Compound	Space group	Case	Functional	Remark	Calculated band-gap energy [eV]	experiment
TiAg6Al5	Cmmm	+1% biaxial strain in the (001) plane	PBEsol+DMFT	-	0.00	-
Au₂Cr	Pnma	at 12 GPa	hybrid DFT (HSE06)	-	0.00	-
ZnTa₃	Pm3̄n	on the lattice of Ta3Au	LDA (VWN)	-	0.00	-
WC-type NbN	P6̄m2	+1.5% shear strain between [11-20] and [1-100]	DFT (r2SCAN)	-	0.00	unstrained NbN (δ, cubic, Fm-3m): band gap = 0 eV (a metal, no gap)
GaAu₃	Pnma	-	SCAN+rVV10	-	0.00	-
CdCu₇	Fm3̄m	-	DFT (PBEsol)	-	0.00	-
Al₂NbZr₃C₂	P3m1	+1% biaxial strain in the (0001) plane	DFT (r2SCAN)	-	0.00	-
Nb₂TiPtS₈	P3m1	-	r2SCAN+D3(BJ)	-	0.00	-
SnTi₂Se₆	C2/m	-	hybrid DFT (HSE06)	-	0.54	-
Ag3ZrSe4	Pmm2	-	DFT (PBEsol)	-	0.00	-
AlNb₂Ti	P4₂/mmc	on the lattice of TiNb2Sn	AM05	-	0.00	-
Ruddlesden-Popper Pb₃Ba₄O₁₀	-	-	DFT (PBEsol)	-	0.00	-
C₄H₁₀Se	P2₁	at 1 GPa	optB88-vdW	-	3.38	-
Al₈Ga₄PtCoY₂	I4/mmm	-	DFT (r2SCAN)	-	0.00	-
GaHg₂NaS₄	I4̄2m	-	vdW-DF3-opt2	-	0.65	-
cotunnite HfO2	Pnma	+3% biaxial strain in the (001) plane	GLLB-SC	-	6.18	unstrained HfO2 (monoclinic, P21/c): band gap = 5.7 eV
C₆H₁₁AuCl₂S₃	P2₁2₁2₁	+2% uniaxial strain along [001], other dimensions held	r2SCAN+D3(BJ)	-	3.55	-
Al₃LaMg₄	P4/mmm	-1% biaxial strain in the (100) plane	DFT-LDA	-	0.00	-
Yb₂O₂S	P3̄m1	-	r2SCAN+rVV10	4f levels left out	3.48	-
LuYCl₂Br₄	C2	+1.5% biaxial strain in the (001) plane	HSE06+D3	-	5.50	-
FeIrZn4	C2/m	-	DFT (PBEsol)	-	0.00	-
Pb3ZnSTe3	R3m	-	hybrid DFT (HSE06)	-	1.27	-
Cr₂Y₂C₃	C2/m	+1% biaxial strain in the (001) plane	DFT (r2SCAN)	-	0.00	-
FeMg₃O₄	Cmmm	-	PBEsol+DMFT	not the ground state	3.71	-
AgPt	Pm3̄m	-	DFT (r2SCAN)	-	0.00	-
NiCoTi₂	I4/mmm	-	hybrid DFT (HSE06)	-	0.00	-
Ni₃Se₄	R3̄m	on the lattice of Pt3Se4	TM	-	0.00	unstrained Ni3Se4 (C2/m): band gap = 0 eV (metallic, no gap)
RuNiPtGa	F-43m	-	DFT (PBEsol)	-	0.00	-
SnZrHf₂S₈	P1	at 1 GPa	GW (G0W0 from r2SCAN)	-	1.46	-
C2H6Cl2SO	P21	at 2 GPa	DD-r2SCANH	-	4.89	-
LaIrSbO6	P312	-1.5% biaxial strain in the (0001) plane	LDA (VWN)	-	0.00	-
CSe₂	P4₂/mnm	at 0.5 GPa	HSE06+D3	-	2.97	-